Calculated properties

formula	symmetry	system	functional	remark	result	expt.
Cu$_{2}$InGaO$_{4}$	P-3m1	-	WC	-	calculated direct band gap 1.018 eV	-
Ga2AlAs3	P3m1	-	r2SCAN+D3(BJ)	-	reciprocal of the direction-averaged inverse hole effective mass 0.177 m₀	-
LaAl4	I4/mmm	on the lattice of SrAl4	GGA-PBEsol	without LO-TO splitting	highest Γ-point phonon frequency 361 cm^-1	-
Mn$_{3}$ZnN	Pm-3m	-	GGA-PBE	not the ground state; doubtful	ΔE$_{f}$ -0.22 eV/atom	-
Hf$_{3}$MoN$_{4}$	Pmn2$_{1}$	uniaxial ε_[001] = +2.4%, ε$_{⊥}$ = 0	LDA	-	avg. NN distance r$_{NN}$ 2.219 Å; shortest Mo nearest-neighbour distance 2.208 Å; distance from molybdenum to the furthest atom in its first coordination sphere 2.290 Å	-
TiVO4	Pmc21	+1% biaxial strain in the (001) plane	GGA-PBE	-	a 3.847 Å; b lattice parameter 8.884 Å; c-axis length 5.873 Å; mass per unit volume 2.694 g cm⁻³; avg. NN distance r$_{NN}$ 1.837 Å; shortest O nearest-neighbour distance 1.765 Å	-
B27-titanium monoboride	-	-	GGA-PBE	-	distance from titanium to the furthest atom in its first coordination sphere 2.557 Å	-
MoVP$_{2}$F$_{2}$	P-6m2	-	LDA	doubtful	ΔE$_{f}$ -0.78 eV/atom	-
CaSrTi$_{2}$O$_{6}$	P4/mmm	external pressure of 3 GPa	SevenNet-0 (machine-learned potential)	-	V/N 11.8 Å3/atom	-
K$_{4}$SnS$_{4}$	P-43m	-	SevenNet-0 (machine-learned potential)	-	V/N 32.3 Å3/atom	-
RuCuAl4	Cmmm	-1% biaxial strain in the (100) plane	optB88-vdW	-	density of states within about 0.2 eV of the Fermi energy 0.371 states/eV per atom; E$_{strain}$ 2.021 meV/atom; direction-averaged in-plane stress σ$_{ip}$ (positive for tension) -2.271 GPa	-
InGa3Al2N6	Cm	-	SCAN	doubtful	reciprocal of the direction-averaged inverse hole effective mass 0.687 m₀	-
In3AlN4	Pm	-0.75% uniaxial strain along [010]	PET-MAD-S 1.6 (machine-learned potential)	-	E$_{strain}$ 0.501 meV/atom; uniaxial stress (tension positive) -1.480 GPa	-
PbSb2O6-type calcium metaantimonate	-	-	revTPSS	-	V/N 13.6 Å3/atom	volume 13.27 Å³/atom (294 K, diffraction)
Zr$_{3}$Ti$_{3}$C$_{4}$	P3m1	-	GGA-PBE	doubtful	density of states within about 0.2 eV of the Fermi energy 0.254 states/eV per atom	-
SnSi7	Cm	+3% uniaxial strain along [100]	GGA-PBE	doubtful: the gap is so narrow that the bands may be crossed or inverted	calculated energy gap 0.12 eV	-
wurtzite CdS	P63mc	-2.4% biaxial strain in the (11-20) plane	HSE06@PBE	-	calculated energy gap 2.12 eV	unstrained CdS (P63mc): band gap 2.4 eV (295 K)
CdSnSi$_{2}$O$_{6}$	C2/c	-	GGA-PBEsol	-	ΔE$_{f}$ -2.19 eV/atom	-
FeRuP	Amm2	fixed FeCoP cell	RPBE	-	magnetic moment 0.47 μ_B/atom	-
Hf$_{2}$TaNbN$_{4}$	P-6m2	P-6m2-type order, 20% pairs of dissimilar atoms	GGA-PBEsol	-	ΔE$_{f}$ -1.61 eV/atom	-
Ni$_{8}$GeSi$_{3}$	Imm2	external pressure of 6 GPa	GGA-PBEsol	-	V/N 10.6 Å3/atom	-
carobbiite (potassium fluoride)	-	-	GGA-PBEsol	-	mass per unit volume 2.593 g cm⁻³; avg. NN distance r$_{NN}$ 2.650 Å; a 5.299 Å; ⟨d⟩ from the F site to its 6 NNs 2.650 Å	density 2.48 g/cm³ (NaCl type, 293 K), a = 5.347 Å (298 K)
zinc-blende magnesium sulfide	-	+0.75% uniaxial strain parallel to [111]	PBE+D3(BJ)	-	E$_{strain}$ 0.292 meV/atom; uniaxial stress (tension positive) 0.570 GPa	-
Li$_{2}$Mn$_{2}$PAs	P4mm	-	GGA-PBE	doubtful: the gap is so narrow that the bands may be crossed or inverted	calculated energy gap 0.02 eV	-
hexagonal close-packed osmium	-	+1% uniaxial strain parallel to [11-20]	LDA	-	V/N 13.8 Å3/atom	unstrained Os (P63/mmc): volume 13.99 Å³/atom (diffraction)
Ru$_{2}$CoNi	P-6m2	-	GGA-PBEsol	-	wavenumber of the lowest-lying optical phonon at the Brillouin zone centre (negative if imaginary) 118.2 cm^-1	-
Li$_{2}$CoCl$_{4}$	Cmmm	+0.5% uniaxial strain parallel to [010]	r2SCANh	-	largest single-site spin moment (m$_{max}$) 2.665 μ_B	Li2CoCl4 (Cmmm): ordered moment 2.19 μB (for Co, in a crystal that orders only below 7 K, at 3.5 K, by neutron diffraction, on a powder)
Ba$_{2}$TiRuO$_{6}$	P4/mmm	-	GGA-PBE	-	density of states within about 0.2 eV of the Fermi energy 0.396 states/eV per atom; spin polarization near the Fermi level 17.96 %; largest single-site spin moment (m$_{max}$) 0.474 μ_B	-
NbHfSi$_{2}$	Pmmn	-	PET-OMAD-S (machine-learned potential)	-	wavenumber of the lowest-lying optical phonon at the Brillouin zone centre (negative if imaginary) -26.07 cm^-1	-
In3GaTe4	-	sheet, -1.5% biaxial strain in its plane	PBE+D3(BJ)	doubtful	ionization potential (IP) 5.46 eV	-
Cs$_{2}$Au$_{4}$CdS$_{4}$	Ibam	-	PET-MAD-S 1.6 (machine-learned potential)	-	isotropic shear modulus μ (Hill approximation) 9.02 GPa; Hill Young's modulus E$_{H}$ 24.53 GPa; ν$_{H}$ 0.360; isotropic aggregate V$_{P}$ 2.430 km s⁻¹; transverse wave speed c$_{T}$ in a polycrystalline solid 1.137 km s⁻¹; Debye temperature derived from elastic moduli 125.5 K	-
gallium arsenide (GaAs)	P6$_{3}$mc	fixed GaP cell	GGA-PBEsol	-	avg. NN distance r$_{NN}$ 2.353 Å; ⟨d⟩ from the As site to its 4 NNs 2.355 Å	-